{"compound": "niobium vanadium oxide (Nb3V3O8)", "space_group": "P-1, #2", "method": "r²SCAN+U", "cell volume per atom [Å³/atom]": 11.2}
{"compound": "sodium aluminum telluride (NaAlTe2)", "space_group": "I4/mcm, #140", "method": "r2SCAN", "cell volume per atom [Å³/atom]": 29.4}
{"compound": "Ga6GeAs4Se5", "space_group": "C2, #5", "method": "r²SCAN+rVV10", "cell volume per atom [Å³/atom]": 24.1}
{"compound": "Rb4NaSn8TeBr3Cl16", "space_group": "P1", "method": "HSEsol", "cell volume per atom [Å³/atom]": 31.6}
{"compound": "aluminum tungsten oxide (AlWO4)", "space_group": "C2/m, #12", "method": "r²SCAN+U", "cell volume per atom [Å³/atom]": 9.9, "measured": "volume 9.78 Å³/atom (diffraction)"}
{"compound": "Ba2Cd(BO3)2", "space_group": "Ccce", "method": "r²SCAN0", "cell volume per atom [Å³/atom]": 16.3}
{"compound": "TlLuAu2Br6", "space_group": "P1", "method": "HSEsol", "cell volume per atom [Å³/atom]": 34.6}
{"compound": "Li7Sr3Mg3O3F13", "space_group": "P4/nmm, #129", "method": "r2SCAN", "cell volume per atom [Å³/atom]": 10.9}
{"compound": "InSbSiO6", "space_group": "P312, #149", "method": "HSE06", "cell volume per atom [Å³/atom]": 10.8}
{"compound": "intermetallic TaW2", "space_group": "P42/mmc, #131", "method": "r2SCAN", "cell volume per atom [Å³/atom]": 16.8}
{"compound": "thallium osmium oxide (Tl4OsO5)", "space_group": "I4, #79", "method": "rev-vdW-DF2", "cell volume per atom [Å³/atom]": 19.7}
{"compound": "magnesium gallium fluoride (MgGaF3)", "space_group": "P4mm, #99", "method": "r2SCAN", "cell volume per atom [Å³/atom]": 12.7}